Calculated properties

DFT-PBEsol run on Sr3VO4 in Pm-3m, #221 finished: hole conductivity effective mass (directional harmonic mean) = 3.858 m0, Hill shear modulus = 65.97 GPa, polycrystalline Young's modulus (Hill) = 164.2 GPa, frequency of the highest optical mode at Γ in the computed cell = 470.9 cm-1, ν_VRH = 0.245, polycrystalline longitudinal elastic wave velocity v_l = 6.118 km s⁻¹
PBE0 run on Janus SnSSe, -0.5% biaxial strain in the (0001) plane finished: calculated smallest direct gap = 2.728 eV
DFT-r2SCAN run on HfNbAlC in P-3m1, #164 finished: N(E) within ~0.2 eV of E_F = 0.322 states/eV per atom
Tersoff (force field) run on 6H-SiC, +2% biaxial strain in the (0001) plane finished: volume per atom = 10.7 Å3/atom; vs observed: unstrained SiC (6-layer polytype, P63mc): volume 10.36 Å³/atom (diffraction)
DFT (LDA) run on Ge3SSe5, 2D sheet, on the lattice of Pt3SSe5 (remark: doubtful) finished: work function Φ = 6.05 eV
DFT-PBE run on rock-salt HfC (remark: without LO-TO splitting) finished: ω_max(Γ) = 433 cm-1
DFT-r2SCAN run on half-Heusler HfCoBi in F-43m finished: ΔH_f = -0.35 eV/atom
DFT-PBE run on ordered Hf0.5Zr0.5O2 in I-4m2, #119 finished: volume per atom = 14.4 Å3/atom
PBE+D3(BJ) run on ordered Ta0.75Nb0.25S2 in Pmm2, #25, -1% biaxial strain in the (010) plane finished: a-axis lattice constant = 3.265 Å, unit cell dimension b = 11.70 Å, cell parameter along the c axis = 5.665 Å, ρ = 6.848 g/cc, mean nearest-neighbor separation = 2.456 Å, shortest Ta–neighbor distance in the first coordination shell = 2.449 Å
B3LYP run on rhombohedral BaTiO3 in R3m finished: calculated E_g = 4.35 eV; vs observed: BaTiO3 (tetragonal, P4mm): band gap 3.3 eV
GLLB-SC run on Na2PdC2 in P-3m1, +2.4% biaxial strain in the (0001) plane, other dimensions held finished: electron effective mass m* = 0.32 m0
SevenNet-0 (machine-learned potential) run on TaSi6C5Ge2 in R3m, #160 (remark: doubtful: it includes the strain energy of another functional's geometry) finished: ΔH_f = 0.03 eV/atom
DFT-r2SCAN run on GeSi5N8 in Pm, -1.2% biaxial strain in the (100) plane finished: min. optical phonon freq. at Γ (imag. as negative) = 160.4 cm-1, one-third of the trace of the high-frequency dielectric tensor = 4.096, isotropically averaged refractive index n(λ → ∞) = 2.024
DFT-PBE run on ZrWO5 in Pmm2, #25, at 20 GPa (remark: doubtful) finished: hole conductivity effective mass (directional harmonic mean) = 1.373 m0
DFT-PBEsol run on GeSiCSn in Pmn21, #31, +1% uniaxial strain along [001] finished: longest C bond length in the first coordination shell = 1.881 Å, avg. transverse strain ε_T = -0.288 %
PET-OMat-S (machine-learned potential) run on InGa2As3 in I-4m2, #119 finished: ΔH_f = -0.28 eV/atom
r2SCAN+rVV10 run on Sn2BiNbO6 in Pmm2, #25 finished: ΔH_f = -1.74 eV/atom
WC run on layered LiNiO2 in R-3m, #166, +3.6% biaxial strain in the (0001) plane, other dimensions held finished: magnetic moment per atom = 0.25 μB per atom
PET-OMAD-S (machine-learned potential) run on AuBS2 in I-42d finished: min. optical phonon freq. at Γ (imag. as negative) = 19.60 cm-1
DFT-HSE06 run on HfSSe, 2D sheet, +0.8% uniaxial strain along a shortest lattice vector finished: calculated E_g = 1.46 eV
Stillinger-Weber (force field) run on Cd4Te3Se in P-43m, +3% biaxial strain in the (111) plane, other dimensions held finished: strain energy per atom = 18.59 meV atom⁻¹, average in-plane stress (tensile positive) = 2.908 GPa
SevenNet-l3i5 (machine-learned potential) run on IrCo5 in Amm2, #38, +2% biaxial strain in the (100) plane, other dimensions held finished: strain energy per atom = 12.43 meV atom⁻¹, average in-plane stress (tensile positive) = 8.015 GPa
rev-vdW-DF2 run on CdSnO2 in P4mm, #99 finished: volume per atom = 17.4 Å3/atom
DFT-PBE run on Al3As2Sb in I-4m2, -0.75% uniaxial strain along [001] finished: hole conductivity effective mass (directional harmonic mean) = 0.200 m0, strain energy per atom = 0.303 meV atom⁻¹, uniaxial tensile stress (negative in compression) = -0.470 GPa